formula, space group, lab value, theory, volume [Å³ per atom]
TaTi3W4, "Cmm2, orthorhombic", -, r²SCAN, 16
NaPSe3, "P-1, triclinic", -, PET-OMat-S+D3(BJ) (machine-learned potential), 25
Hf4CN3, P-3m1, -, r²SCAN, 12
AlGaO2Sr6, "Fm-3m, cubic", -, OFR2, 27
Li, "Im-3m, cubic", "volume = 21.61 Å³/atom (293 K, diffraction)", HSE, 21
Ag3CoNi4, "Cmmm, orthorhombic", -, PET-OMat-S (machine-learned potential), 13
AuNbRh, "I4mm, tetragonal", -, GGA-PBEsol, 16
Ga3SiCN3, Pm, -, MS-B86bl, 11
Ag3FS3Te, "R3m, rhombohedral", -, r²SCAN, 24
ordered Si0.5Sn0.5, "Pnnm, orthorhombic", -, HSE, 27
CuPdTa10, "P-1, triclinic", -, r2SCAN+SOC, 17
GaSc2Sn3, "I4_1/amd, tetragonal", -, r2SCAN+D3(BJ), 22
Al3Cu2RhScZr2, "Amm2, orthorhombic", -, r²SCAN, 17
Rh12Ti3Al, Fmm2, -, PET-MAD-S 1.6 (machine-learned potential), 14
As2K, "C2/m, monoclinic", -, GGA-PBEsol, 29
Fe2Zn20Zr, "Fd-3m, cubic", -, SevenNet-0 (machine-learned potential), 15